## SnGeSTe [R3m]
DFT-PBEsol results
enthalpy of formation: -0.3 eV/atom

## Ta2Mo2CN [I-4m2], W substituting for Mo, 1 in every 10 substituted
DFT-PBEsol results
electronic DOS in a window of about ±0.4 eV centered on the Fermi energy: 0.450 states/eV per atom

## CSi3 [Pm]
DFT-PBEsol results
cell length a: 6.114 Å
unit cell dimension b: 3.315 Å
unit-cell edge length c: 8.683 Å

## Rh-Co compound RhCo [P-6m2], (11-20)-oriented surface, 9.2 Å thick film
DFT (LDA) results
electronic DOS in a window of about ±0.2 eV centered on the Fermi energy: 1.744 states/eV per atom
spin polarization near the Fermi level: -19.51 %
highest spin magnetic moment among all atomic sites: 1.860 μB

## SiGeS4O12 [P-1]
SevenNet-l3i5 (machine-learned potential) results
VRH shear modulus G: 27.17 GPa
Hill-averaged Young's modulus: 65.12 GPa
maximum phonon frequency at Γ (simulation cell): 946.5 cm-1
excess enthalpy over a mechanical mixture of P21/c GeS2O6 and P21/c SiS2O6: 0.339 meV per atom
Voigt-Reuss-Hill Poisson ratio ν_VRH: 0.198
longitudinal sound velocity vl (polycrystalline): 5.032 km s⁻¹

## Ru2GeSi [P21], (100)-oriented surface, 14.4 Å thick film
DFT-r2SCAN results
workfunction: 4.6 eV

## gallium aluminum antimonide (GaAlSb2) [R3m], (11-20)-oriented surface, 4.4 Å thick film
DFT (LDA) results
E_vac − E_VBM: 5.2 eV

## β-lithium aluminide, neutral Li interstitial, 32-atom supercell, Al-rich conditions
DFT (LDA) results
remark: doubtful: it includes the strain energy of another functional's geometry
defect formation energy: 1.9 eV

## antifluorite magnesium plumbide
DFT-r2SCAN results
remark: doubtful: the gap is so narrow that the bands may be crossed or inverted
calculated lowest direct bandgap: 0.408 eV

## InTe (indium monotelluride) [R3m], freestanding sheet, 1 layer thick
PBE+D3(BJ) results
directional harmonic mean hole mass ⟨1/mh*⟩⁻¹: 3.339 m_0

## tetragonal silicon disulfide [I-42d], (110)-oriented surface, 12.0 Å thick film
PBE+D3(BJ) results
electron affinity: 4.3 eV

## omega-phase titanium, (10-10)-oriented surface, 18.5 Å thick film
WC results
electronic DOS in a window of about ±0.2 eV centered on the Fermi energy: 1.149 states/eV per atom

## AlFeP2S6, freestanding sheet
DFT-PBEsol results
remark: doubtful: the cell and its end members may not have kept one structure
mixing enthalpy ΔH_mix with respect to FePS3 and AlPS3 in the same 2D structure: -52.90 meV per atom

## ZB indium phosphide, (110)-oriented surface, 10.5 Å thick film
PBE+D3 results
calculated electronic band gap: 1.0 eV
experimental value: bulk InP (zinc blende, F-43m): band gap 1.34 eV (300 K)

## Th2S3-type titanium(III) oxide, (100)-oriented surface, 11.8 Å thick film
MACE-MPA-0+D3(BJ) (machine-learned potential) results
surface energy σ: 1.5 J/m2

## beta-cuprous aluminate, (100)-oriented surface, 5.2 Å thick film
DFT-PBEsol results
E_vac − E_VBM: 4.7 eV

## zirconium titanium silicide (ZrTi3Si4) [Pm], neutral Ti vacancy (site 3 of 3), 32-atom host supercell
DFT-r2SCAN results
electronic DOS in a window of about ±0.4 eV centered on the Fermi energy: 0.441 states/eV per atom

## monoclinic gallium(III) selenide
PBE0@PBE results
calculated electronic band gap: 2.7 eV
experimental value: band gap 1.98 eV (β, 300 K, indirect, optical absorption)

## Cs2MnH5F [I4mm]
revPBE results
remark: doubtful: it includes the strain energy of another functional's geometry
excess enthalpy over a mechanical mixture of Fm-3m Cs2MnF6 and Fm-3m Cs2MnH6: -19.10 meV per atom

## CdAs2O6 (cadmium metaarsenate) [P-31m], neutral O interstitial, 27-atom host supercell
DFT-r2SCAN results
calculated largest eigenvalue gap in the neighborhood of the Fermi level: 1.705 eV
calculated energy of the lowest unoccupied state relative to the highest occupied state: 1.705 eV

## Ga2O3 (gallium(III) oxide), film with its surfaces parallel to the (0001) planes, ≈9 Å thick, Ga → Lu substitution at the outermost Ga sites
DFT-PBE results
electron affinity: 1.3 eV

## Mo2SeS3 [Cm], freestanding sheet, 2L
PBE+D3(BJ) results
calculated electronic band gap: 1.0 eV
experimental value: Mo2SeS3 (alloy, P63/mmc): optical gap 1.79 eV (1 layer, photoluminescence)

## Ir-Co compound IrCo6 [C2/m], (100)-oriented surface, 8.2 Å thick film
DFT-PBEsol results
surface energy σ: 2.6 J/m2

## In2PSb [P3m1]
DFT (LDA) results
electronic DOS in a window of about ±0.4 eV centered on the Fermi energy: 0.068 states/eV per atom